Formula; Space group; Functional; Remark; Result; lab value
xenotime yttrium phosphate; -; r2SCANh; without LO-TO splitting; top optical phonon 1074 cm⁻¹; highest zone-centre phonon = 1058 cm⁻¹ (Raman)
LuCo3B2; P6/mmm; LAK; -; "lattice constant a 5.051 Å; lattice constant c 2.977 Å"; a = 4.959, c = 3.035 Å (diffraction)
CoPt3; Pm-3m; LDA; -; energy of formation -0.04 eV per atom; -
NaCl-type lanthanum monotelluride; -; optB88-vdW; -; bulk modulus 57 GPa; bulk modulus = 60.6 GPa